Computed values

formula & space group & system & theory & remark & result & measured \\
\hline
K$_{3}$InBr$_{4}$ & I4/mmm & +3.6% equibiaxial strain in (001) & GW (G0W0 from PBEsol) & - & theoretical E$_{g}$ 4.13 eV & - \\
TiVTa$_{2}$O$_{8}$ & Imm2 & - & HSE & - & net magnetic moment μ 0.25 μB per atom & - \\
ordered Zn$_{0.25}$Cd$_{0.75}$Se$_{0.5}$Te$_{0.5}$ & Cmm2 & - & PET-OMat-S (machine-learned potential) & - & Hill shear modulus 16.22 GPa; Hill Young's modulus E$_{H}$ 42.93 GPa; ν (Hill average) 0.324; longitudinal acoustic velocity (polycrystalline average) 3.392 km/s; v$_{t}$ (polycrystal) 1.732 km/s; Θ$_{D}$ (elastic) 183.3 K & - \\
BaMg3O4 & Pm-3m & - & MACE-MPA-0 (machine-learned potential) & - & Hill shear modulus 52.65 GPa; Hill Young's modulus E$_{H}$ 133.8 GPa; ω$_{max}$(Γ) of the simulation cell 536.5 1/cm; ν (Hill average) 0.270; longitudinal acoustic velocity (polycrystalline average) 6.488 km/s; v$_{t}$ (polycrystal) 3.640 km/s & - \\
ScNi & Pm-3m & - & PET-OMat-S (machine-learned potential) & - & volume per atom 15.8 Å³ per atom & volume 15.94 Å³/atom (diffraction) \\
Ti$_{2}$CuAl$_{2}$ & I4mm & - & SevenNet-l3i5 (machine-learned potential) & - & volume per atom 14.9 Å³ per atom & - \\
Au2Ga2SeS3 & Cm & - & GGA-PBEsol & - & volume per atom 23.8 Å³ per atom & - \\
γ-indium monoselenide & - & uniaxial strain ε = -2% along [1-100] & HSE06+D3 & - & length of lattice vector c 25.84 Å; crystallographic density D$_{x}$ 5.398 g/cm^3; average nearest-neighbor distance 2.626 Å; shortest Se–X distance (X in the first shell) 2.626 Å; maximum first-shell Se–neighbour separation r$_{max}$ 2.637 Å; strain averaged over the two transverse directions 0.454 % & unstrained InSe (rhombohedral, R3m): a = 4.005, c = 24.96 Å (X-ray diffraction), density 5.59 g/cm³ \\
Ti$_{3}$ZnC & Pm-3m & - & r²SCAN & - & volume per atom 14.3 Å³ per atom & - \\
MgSbTe$_{2}$Br & C2/m & - & PET-OMat-S (machine-learned potential) & - & Hill shear modulus 10.38 GPa; Hill Young's modulus E$_{H}$ 25.94 GPa; ν (Hill average) 0.249; longitudinal acoustic velocity (polycrystalline average) 2.536 km/s; v$_{t}$ (polycrystal) 1.465 km/s; Θ$_{D}$ (elastic) 150.9 K & - \\
MgSc2Sn & P4/mmm & - & SG4 & - & heat of formation -0.49 eV atom⁻¹ & - \\
1T-palladium diselenide & - & - & r2SCAN+D3(BJ) & without LO-TO splitting & highest-frequency Γ mode without LO–TO splitting 232 1/cm & PdSe2 (orthorhombic puckered pentagonal layered, Pbca): highest zone-centre phonon 271.5 cm⁻¹ (300 K, Raman) \\
VRh & P2/m & - & PET-OMat-S (machine-learned potential) & - & lowest zone-center optical phonon frequency (negative if imaginary) 112.0 1/cm & - \\
LaBiO$_{2}$Se & P2$_{1}$/m & uniaxial strain ε = +3% along [001] & GGA-PBEsol & - & low-frequency dielectric constant 32.5 & - \\
Cu$_{2}$CrS$_{4}$ & I-42m & - & PBEsol+DMFT & - & theoretical E$_{g}$ 0.25 eV & - \\
RbYIn2Cl6 & R3 & - & r²SCAN & - & elastic stiffness coefficient c$_{44}$ 4.58 GPa & - \\